- InBr, sheet: DFT (LDA) ionization potential 5.11 eV
- N1 Si1 V1 W1 [Pmm2]: SevenNet-0 (machine-learned potential) formation energy -0.36 eV/atom
- L12 hafnium trialuminide: DFT (r2SCAN) volume 16.7 Å³/atom
- C7 Ge1 Si8 [P3m1]: rev-vdW-DF2 formation energy -0.12 eV/atom
- Cd1 Ge1 I4 [Pm], -2.25% uniaxial strain along [010]: HSE06@PBE computed band gap 2.37 eV
- L12 Ag3In, +0.8% biaxial strain in the (111) plane: PET-OMAD-S (machine-learned potential) volume 17.9 Å³/atom [experimental value: unstrained Ag3In (Pm-3m): volume = 17.79 Å³/atom (diffraction)]
- Al4 Cu1 Ru1 [Cmmm]: r2SCAN+rVV10 density of states within about 0.2 eV of the Fermi level 0.292 states/eV per atom
- Hf1 N2 Zr1 [P4/mmm], on the lattice of ZrTiN2: DFT-PBEsol density of states within about 0.2 eV of the Fermi level 0.280 states/eV per atom, mean Fermi velocity 10.84 10⁵ m/s, shear modulus (Hill average) 200.8 GPa, Young's modulus (Hill average) 513.2 GPa, elastic constant C11 636.2 GPa, elastic constant C12 352.1 GPa
- B3Sb2As [Imm2]: DFT-PBEsol volume 16.4 Å³/atom
- Td-tantalum iridium telluride, +2% biaxial strain in the (001) plane: hybrid DFT (HSE06) computed band gap 0.00 eV
- HfZr3S8 [P-4m2]: SevenNet-l3i5+D3(BJ) (machine-learned potential) (remark: without LO-TO splitting) highest zone-center phonon 373 cm-1
- ZrSiO4 [P4/nbm]: DFT (r2SCAN) volume 9.7 Å³/atom [experimental value: ZrSiO4 (I41/amd): volume = 10.95 Å³/atom (diffraction)]
- cuprous oxide [Pn-3m], +2.4% biaxial strain in the (110) plane: MACE-MPA-0 (machine-learned potential) lowest optical phonon at the zone centre (negative if imaginary) 55.86 cm⁻¹
- Si1 Sn1 [Fmmm], -3.6% biaxial strain in the (010) plane: DFT-PBEsol lattice constant a 3.983 Å, lattice constant b 10.31 Å, lattice constant c 10.60 Å, density 4.481 g/cm³, mean distance to the nearest neighbour 2.476 Å, shortest distance from Sn to its first shell of neighbours 2.591 Å
- Al2 N1 P1 [R-3m]: MACE-MPA-0 (machine-learned potential) elastic constant C44 72.90 GPa, Poisson's ratio (Hill average) 0.361, longitudinal speed of sound in a polycrystal 6.842 km/s, transverse speed of sound in a polycrystal 3.192 km/s, elastic Debye temperature 469.5 K
- Ge1 Si1 [P3m1], +1.2% biaxial strain in the (0001) plane: DFT-PBEsol (remark: without LO-TO splitting) highest zone-center phonon 464 cm-1 [experimental value: Si0.5Ge0.5 (diamond-type random alloy, Fd-3m): highest zone-centre phonon = 490 cm⁻¹ (film, 300 K, Raman scattering)]
- Fe1 Mn2 Ni4 Pt1 [Pmm2]: DFT (LDA) computed band gap 0.00 eV
- Pb2 S1 Se1 [P4/mmm], -1.2% biaxial strain in the (110) plane: DFT (LDA) lattice constant a 4.182 Å, lattice constant c 5.868 Å, density 8.500 g/cm³, mean distance to the nearest neighbour 2.934 Å, shortest distance from Se to its first shell of neighbours 2.934 Å, longest distance from Se to its first shell of neighbours 2.978 Å
- N5 Nb1 Ti4 [R-3m], -1.5% uniaxial strain along [0001]: GFN1-xTB (tight binding) energy relative to the unstrained cell 1.414 meV/atom, uniaxial stress, positive in tension -4.117 GPa
- Hf1 K1 La1 O6 Pb1 [F-43m]: MACE-MPA-0 (machine-learned potential) volume 14.7 Å³/atom
- ScInSb2Se6, sheet: DFT-PBEsol mean distance to the nearest neighbour 2.700 Å, height between the outermost atoms 6.667 Å, lattice constant a 3.927 Å, lattice constant b 6.913 Å, mean distance from the Se site to its first shell of neighbours 2.805 Å
- calcium fluoride [Fm-3m], +2.4% biaxial strain in the (001) plane, other dimensions held: DFT-PBEsol mean distance to the nearest neighbour 2.384 Å, shortest distance from Ca to its first shell of neighbours 2.384 Å, longest distance from Ca to its first shell of neighbours 2.384 Å
- Ge1 S1 Se7 Sn3, atomically thin sheet, +2% biaxial strain in its plane: HSE06+D3(BJ) computed band gap 1.27 eV
- cubic potassium hexafluorosilicate [Fm-3m]: DFT-PBEsol formation energy -3.19 eV/atom [experimental value: formation enthalpy = -2956 kJ/mol (298.15 K, National Bureau of Standards evaluated thermochemical data)]
- Ag1 La1 O2 [R-3m], -2% uniaxial strain along [0001]: PET-OMAD-S (machine-learned potential) (remark: without LO-TO splitting) highest zone-center phonon 569 cm-1
- defect chalcopyrite cadmium aluminum selenide, +2.4% biaxial strain in the (001) plane, other dimensions held: DFT-PBEsol mean distance to the nearest neighbour 2.454 Å, shortest distance from Se to its first shell of neighbours 2.417 Å, longest distance from Se to its first shell of neighbours 2.671 Å
- C2GeSi [C2/m]: DFT (r2SCAN) computed band gap 0.00 eV
- AlN [F-43m]: PBE0 computed band gap 5.29 eV [experimental value: band gap = 5.34 eV (zinc blende, indirect)]
- Ga3InN4 [Pmmm]: DFT-PBEsol density 7.680 g/cm³, mean distance to the nearest neighbour 2.122 Å, lattice constant a 3.055 Å, lattice constant b 4.372 Å, lattice constant c 6.151 Å, mean distance from the Ga site to its 6 nearest neighbours 2.154 Å
- Mg4GeSiO8 [P3m1]: PW91 (remark: doubtful: it includes the strain energy of another functional's geometry) formation energy -2.54 eV/atom
- MnAs2O6 [P-31m]: PET-OMat-S (machine-learned potential) lowest optical phonon at the zone centre (negative if imaginary) 158.0 cm⁻¹
- Co5 Eu2 Ga1 Y3 [Cmcm]: PBE+U magnetic moment 1.03 μB/atom